First-principles data

compound	symmetry	case	experimental value	theory	volume [Å³ per atom]
GaAsS4	I-4, No. 82	-	-	LDA	21.8
In5AgSeS7	R3m	-	-	PET-OMat-S (machine-learned potential)	24.2
cubic perovskite BaNbO3	Pm-3m, No. 221	+0.5% isotropic strain within the (111) plane	unstrained BaNbO3 (Pm-3m): volume = 13.18 Å³/atom (diffraction)	GGA-PBEsol	13.6
Ge3SiC2	Cm, No. 8	under an applied pressure of 7.5 GPa	-	PET-OMat-S (machine-learned potential)	14.2
Hf3Mn3Ru4Ir2	P4/mmm, No. 123	-	-	HSE06	15.5
Pd2P	Cmc2_1, No. 36	-	-	r²SCAN	14.7
ZrNbSi2Bi2	P4mm, No. 99	uniaxial strain ε = +1.2% along [001]	-	PET-MAD-S 1.6 (machine-learned potential)	20.7
niccolite (nickel arsenide)	-	+0.75% isotropic strain within the (0001) plane	unstrained NiAs (P63/mmc): volume = 14.07 Å³/atom (diffraction)	GGA-PBEsol	14.0